BeZn2P2 (P4_2/nmc) / DFT (r2SCAN) / B0 72 GPa
Ti3OsB4 (Pmmm) / DFT (r2SCAN) / B0 267 GPa
TiNi9Ge2 (P4/mmm) / DFT (r2SCAN) / B0 214 GPa
LaYScAlO6 (Pc) / DFT (r2SCAN) / B0 186 GPa
ScTi14Re5OsB18 (Amm2) / DFT-PBEsol / B0 258 GPa
Na2ZnSiS4 (I-4) / DFT (r2SCAN) / B0 39 GPa
Ta2Nb10SnC4P7 (P-6m2) / DFT (r2SCAN) / B0 205 GPa
W9Re (P4/mmm) / DFT (r2SCAN) / B0 327 GPa
Nb6AuIn (P4/mmm) / DFT (r2SCAN) / B0 176 GPa
Zr3P (I-4) / DFT (r2SCAN) / B0 128 GPa
Na5Mg6Zn4Al5S20 (Cm) / DFT (r2SCAN) / B0 55 GPa
Zr5Si4 (P41212) / DFT (r2SCAN) / B0 140 GPa
V5CuB6 (Amm2) / DFT (r2SCAN) / B0 268 GPa
Ir2HfIn (I4/mmm) / DFT (r2SCAN) / B0 220 GPa
3R-CuAlO2 / r2SCAN+U / B0 185 GPa; vs experiment: bulk modulus 200 GPa (high-pressure X-ray diffraction)
Hf5CuAl3 (P6_3/mcm) / DFT (r2SCAN) / B0 120 GPa
Li3Zn2Be8B3O16 (P-4) / DFT (r2SCAN) / B0 199 GPa
DyRu2Si2 (I4/mmm) / DFT (r2SCAN) / B0 163 GPa
Ta3N (C2/m) / DFT (r2SCAN) / B0 254 GPa
Ba4N2Br (R-3m) / r2SCAN+rVV10 / B0 28 GPa